Computed values

- tetragonal LiNH$_{2}$ (I$\bar{4}$, #82): r2SCAN+D3 density 1.26 g/cc, formation energy ΔE$_{cp}$ relative to the most competing phases -79 meV/atom; vs experiment: density = 1.18 g/cm³ (tetragonal)
- triclinic ZnLiBO$_{3}$ (P$\bar{1}$, #2): r2SCAN+rVV10 ε(0) 12
- rhombohedral Pd$_{2}$SbI$_{2}$ (R3m, #160): r2SCAN+rVV10 theoretical E$_{gap}$ 0.0 eV
- monoclinic ZrLi$_{2}$Cs$_{2}$Te$_{4}$ (C2/m, #12): DFT-r2SCAN density 4.79 g/cc, formation energy ΔE$_{cp}$ relative to the most competing phases 19 meV/atom, cohesion energy 3.38 eV per atom
- trigonal SnHgCl$_{2}$ (P$\bar{3}$m1, #164): r2SCAN+rVV10 density 3.82 g/cc, formation energy ΔE$_{cp}$ relative to the most competing phases 409 meV/atom, cohesion energy 2.21 eV per atom
- rhombohedral Cd$_{3}$Sr$_{2}$O$_{5}$ (R3m, #160): r2SCAN with independent particles and r2SCAN's gap, where absorption reaches 1 per μm (remark: by direct transitions alone, 0.12 eV above the indirect gap) photon energy at which the absorption coefficient reaches 1 μm⁻¹ 1.16 eV
- orthorhombic RbGeCl$_{3}$ (Pna2$_{1}$, #33): DFT-HSE06 theoretical E$_{gap}$ 3.6 eV; vs experiment: RbGeCl3 (P21/m): optical gap = 3.9 eV (powder, UV-visible absorption edge)
- hexagonal Tl$_{3}$Sr (P6$_{3}$/mmc, #194): phonons alone in PBEsol, at 300 K electron mean free path λ (300 K) 3.9 nm
- HgSb4Se7 (C2/m): r2SCAN+rVV10 theoretical direct band gap 0.46 eV
- tetragonal ThOCl (P4/nmm, #129): DFT-r2SCAN atomic volume 18 Å³ per atom
- rhombohedral Ag$_{4}$SrSb$_{2}$ (R$\bar{3}$m, #166), compare: mixture: RPBE volume V from the Hammer–Hansen–Nørskov functional (RPBE) 25.10 Å³ per atom, E$_{form}$ (GGA-RPBE) -0.311 eV per atom; vs experiment: volume = 23.19 Å³/atom (295 K, diffraction)
- hexagonal SnNaP (P6$_{3}$mc, #186): DFT-r2SCAN theoretical direct band gap 1.51 eV
- YLF (YLiF$_{4}$): HSE06, on the structure from r2SCAN+rVV10 HSE06 electronic dielectric constant 2.18
- rhombohedral GeI$_{3}$F (R3m, #160): r2SCAN+rVV10 ε(0) 4
- hexagonal Cd$_{2}$Ca (P6$_{3}$/mmc, #194): DFT-r2SCAN width of the energy window where the principal components of Re ε differ in sign 0.00 eV, C*$_{ab}$ 6, lightness in CIE L*a*b* colour space 88, a* (CIE 1976 L*a*b*) -5, CIE 1976 colour parameter b* 4, lowest plasma energy E$_{p}$ over electric-field directions 4.20 eV
- tetragonal SnTlTe$_{2}$F$_{2}$ (P4mm, #99): a learned potential, on a structure that the potential relaxed and DFT didn't volume after relaxation with a machine-learning interatomic potential instead of DFT 25.97 Å³ per atom, MLIP formation energy (MLIP-relaxed structure, no DFT relaxation) -1.128 eV per atom, energy relative to competing phases from a machine-learning potential, on a geometry optimized with the potential but not with DFT 155 meV/atom
- Ba(N3)2 (C2/m): DFT-HSE06 net magnetic moment μ 0.0 μB per atom
- GaB2P3O12 (C2), temperature: 300: Boltzmann equation in PET-MAD, on a structure that the potential relaxed and DFT didn't coherence fraction κ$_{C}$/κ$_{L}$ at 300 K (MLIP, BTE) 3 %, MLIP-BTE ratio of four-phonon to total scattering for heat-conducting modes at T = 300 K 13 %, phonon mean-free-path at a normalised accumulated thermal conductivity of 0.5 at 300 K (Peierls–Boltzmann equation, ML interatomic potential) 34.0 nm
- orthorhombic AlBeRe$_{3}$Si$_{4}$ (Imm2, #44): DFT-r2SCAN formation energy per atom -0.4 eV per atom
- CuZnSn3P5 (C2): r2SCAN+rVV10 heavier-carrier mean m* 0.39 m_e
- trigonal YGeSbO$_{6}$ (P312, #149): a calculation of effective masses (r2SCAN on HSE06's structure, without spin-orbit coupling) energy separation between the VBM and the opposite-spin valence band edge 0.00 eV
- hexagonal Cu$_{4}$NiCa (P$\bar{6}$m2, #187): DFT-r2SCAN electrical resistivity at 300 K 7 μΩ-cm
- fluorite-type ScH$_{2}$: DFT-PBEsol electrical resistivity at 300 K 11 μΩ-cm
- Ag4PbSeI4 (P3m1): DFT-r2SCAN atomic volume 33 Å³ per atom